DFT results

| Formula | Space group | Case | Functional | Remark | Result | experiment |
|---|---|---|---|---|---|---|
| triclinic CuBiW₂O₈ | P1, no. 1 | -1% isotropic strain within the (001) plane | WC | - | calculated direct gap E_g,dir 1.257 eV | unstrained CuBiW2O8 (P1): smallest direct gap = 1.91 eV (powder, UV-visible absorption) |
| Ni5CuAl4 | P4/mmm | - | DFT-PBEsol | - | K_0 178 GPa | - |
| monoclinic Fe₂AlGa₃ | C2, no. 5 | - | PBEsol+SOC | - | calculated energy gap 0.0 eV | - |
| cubic Ba₂GaSbO₆ | Fm3̄m, no. 225 | - | WC | - | atomic volume 13 Å^3/atom | - |
| tetragonal LaCuGa₂Al₄ | P4/mmm, no. 123 | - | PET-MAD-S 1.6 (machine-learned potential) | - | atomic volume 18 Å^3/atom | - |
| trigonal ZrSn₃S₇Se | P3m1, no. 156 | [112̄0], [11̄00] shear strain component = +2.25% | r²SCAN50 | - | calculated energy gap 3.8 eV | - |
| trigonal WNbMo₄ | P3̄m1, no. 164 | - | DFT-r2SCAN | doubtful | electronic density of states near the Fermi level (within about 0.2 eV) 0.493 states/eV per atom | - |
| orthorhombic ZrTiSi₄ | Amm2, no. 38 | - | TM | - | atomic volume 15 Å^3/atom | - |